Calculated properties

DFT-PBE predicts that rhombohedral HgGeAsBi in R3m has a calculated band gap of 0.00 eV.

DFT-PBE gives Rb2PdTe2 in Immm (+3% biaxial strain in the (001) plane) a calculated band gap of 0.57 eV.

DFT-HSE06 predicts that antifluorite Mg2Si has a calculated band gap of 0.57 eV. Measurements on Mg2Si (Fm-3m) find a band gap of 0.78 eV (optical indirect gap).

DFT-r2SCAN gives LiLaSnP2 in Pmmm a calculated band gap of 0.00 eV.

GW (G₀W₀@PBE) predicts that tetragonal PbTiO3 (-2.4% biaxial strain in the (100) plane) (remark: doubtful: the step to a band edge, which was taken from another method's bands, may not hold here) has a calculated band gap of 3.52 eV.

LAK predicts that monoclinic ordered Hf0.25Ti0.75O2 in P2/m (-1.5% biaxial strain in the (001) plane, other dimensions held) has a calculated band gap of 2.64 eV.

HSE06@PBE gives monoclinic CdSnSi2O6 in C2/c (-2.4% biaxial strain in the (001) plane) a calculated band gap of 4.30 eV.

HSE03 predicts that trigonal TiSn2SSe5 in P3m1 (+3% uniaxial strain along [11-20]) has a calculated band gap of 0.54 eV.

GW (G₀W₀@PBE) gives cubic Ba2YNbO6 in Fm-3m (on the lattice of Ba2ScNbO6) a calculated band gap of 4.58 eV. As measured, unstrained Ba2YNbO6 (Fm-3m) has a band gap of 3.8 eV (powder, diffuse reflectance).

DFT-PBEsol predicts that rhombohedral ordered InAs0.5Sb0.5 in R3m (+1% uniaxial strain along [1-100]) has a calculated band gap of 0.00 eV. Experiment gives InAs0.5Sb0.5 (alloy, zinc blende, F-43m) a band gap of 0.11 eV (film, 5 K, magneto-infrared transmission).

LDA (VWN) predicts that hexagonal AuAg3 in P6_3/mmc has a calculated band gap of 0.00 eV.

DFT-PBE predicts that cubic ordered Ga0.25Al0.75N in P-43m (at 12 GPa) has a calculated band gap of 3.47 eV. When Ga0.25Al0.75N (alloy, wurtzite, P63mc) is measured, the band gap is 5.25 eV (film, 300 K, deep-UV photoluminescence).

PBE+D3(BJ) gives tetragonal ordered In0.5Al0.5Sb in P-4m2 (+1% uniaxial strain along [100]) a calculated band gap of 0.46 eV.

DFT-PBEsol predicts that rhombohedral ordered Hf0.2Zr0.8O2 in R-3m (at 5 GPa) has a calculated band gap of 3.40 eV.

DFT-HSE06 gives monoclinic ordered In0.75Al0.25N in Pm (on the lattice of In3GaN4) a calculated band gap of 1.23 eV.

GW (G₀W₀@PBE) predicts that trigonal TiSnS4 in P-3m1 has a calculated band gap of 1.12 eV.